Calculated properties

According to r2SCAN+rVV10, PbTm2Se4 (space group Pnma) has a volume of 26.6 Å³/atom.

At the optB86b-vdW level, ScSbSi2Te6 (space group R3) shows a volume of 31.2 Å³/atom.

At the DFT-r2SCAN level, Lu2RhSn6 (space group Cmmm) shows a volume of 23.9 Å³/atom.

According to DFT-r2SCAN, half-Heusler DyPdSb has a volume of 23.5 Å³/atom.

According to DFT-r2SCAN, Cs2SO4 (space group Fddd) has a volume of 22.1 Å³/atom. In experiments on Cs2SO4 (Pnma), the volume is 20.13 Å³/atom (diffraction).

According to r2SCAN+D4, GaGe2As (space group R3m) has a volume of 22.6 Å³/atom.

At the DFT-r2SCAN level, Ca4Pt3 (space group P4/mmm) shows a volume of 23.9 Å³/atom.

According to r2SCAN+rVV10, SiH2 (space group C2/m) has a volume of 13.0 Å³/atom.

At the DFT-r2SCAN level, TlSe-type InGaTe2 (space group I4/mcm) shows a volume of 30.9 Å³/atom.

According to DFT-r2SCAN, Sr2BeO3 (space group Cmce) has a volume of 13.2 Å³/atom.

According to DFT-PBEsol, SbSeS (space group R3m) has a volume of 23.9 Å³/atom.

According to DFT-r2SCAN, InGaSe2 (space group R3m) has a volume of 28.2 Å³/atom.

At the DFT-r2SCAN level, PtGeS (space group P21/m) shows a volume of 19.2 Å³/atom.

At the DFT-PBEsol level, CaRu3B2 (space group P6/mmm) shows a volume of 12.9 Å³/atom.

According to DFT-r2SCAN, KNaBi2S4 (space group C2/m) has a volume of 25.7 Å³/atom.

At the r2SCAN+rVV10 level, CsKCl2 (space group P4/mmm) shows a volume of 30.1 Å³/atom.

According to DFT-r2SCAN, Os2PtB (space group P-3m1) has a volume of 12.6 Å³/atom.

According to DFT-r2SCAN, antifluorite Be2B (space group Fm-3m) has a volume of 8.0 Å³/atom. As measured, Be2B (Fm-3m) has a volume of 8.49 Å³/atom (diffraction).

According to r2SCAN+rVV10, CsNaPdBr6 (space group F-43m) (spin-restricted) has a volume of 34.3 Å³/atom.

According to r2SCAN+rVV10, BaTl2Bi2Se2 (space group R-3m) has a volume of 34.3 Å³/atom.

At the DFT-HSE06 level, Na2LuScO4 (space group P2/m) shows a volume of 12.4 Å³/atom.

According to DFT-r2SCAN, Mg3As2 (space group Pbcn) has a volume of 22.2 Å³/atom. In the lab, Mg3As2 (Pn-3m) shows a volume of 22.70 Å³/atom (diffraction).

At the r2SCAN+rVV10 level, KCoTiO4 (space group Pma2) shows a volume of 12.8 Å³/atom.

At the DFT-r2SCAN level, VB3O7 (space group P1) shows a volume of 12.2 Å³/atom.